hexagonal close-packed ruthenium metal; RPBE; longitudinal wave velocity v$_l$: 6.75 km/s; transverse sound speed c$_T$: 3.95 km/s; Debye temperature: 541 K [measured: longitudinal speed of sound 6728 m/s (polycrystal, 293 K), transverse speed of sound 3.93 km/s (single crystal, 295 K), Debye temperature 600 K (hexagonal)]
Tl6SI4 in P4/mnc; AM05; a-axis length: 9.360 Å; unit-cell parameter c: 9.767 Å [measured: a = 9.176, c = 9.588 Å (293 K, diffraction)]
CsSbSe$_2$ in No. 14; PBE0; formation energy from the elements: -0.80 eV atom⁻¹
wolframite-type magnesium molybdate in No. 13; HSEsol; ε$_{inf}$: 4.24
B1 potassium bromide; r2SCANh; calculated VBM–CBM gap: 5.69 eV [measured: band gap 7.4 eV (rock salt, mostly low-temperature values)]
Bi$_7$F$_{11}$O$_5$ in No. 5; r2SCAN meta-GGA; formation energy from the elements: -2.20 eV atom⁻¹
L12 Rh$_3$Zr; r2SCAN meta-GGA; longitudinal wave velocity v$_l$: 5.97 km/s; transverse sound speed c$_T$: 3.31 km/s; Debye temperature: 441 K [measured: Debye temperature 436 K (calorimetric)]
Bi12GeO20 in I23; DFT (PBEsol); bulk modulus K: 61 GPa [measured: bulk modulus 63 GPa (powder, synchrotron X-ray diffraction under pressure)]
hcp zinc in No. 194; rev-vdW-DF2; longitudinal wave velocity v$_l$: 3.99 km/s; transverse sound speed c$_T$: 2.29 km/s; Debye temperature: 287 K [measured: longitudinal speed of sound 4.17 km/s (plate (bulk) velocity), transverse speed of sound 2410 m/s (from measured elastic properties), Debye temperature 310 K (hexagonal, approximate)]
SbSBr in Pnma; PBE0; V/N: 29.6 A^3/atom [measured: volume 26.75 Å³/atom (diffraction)]
marcasite-type osmium diphosphide; revPBE+D3; a-axis length: 5.073 Å; unit cell dimension b: 5.864 Å; unit-cell parameter c: 2.887 Å [measured: a = 5.101, b = 5.902, c = 2.918 Å (on the paper's own axes)]
CsO$_8$Te$_3$Y in No. 148; LAK; formation energy from the elements: -1.87 eV atom⁻¹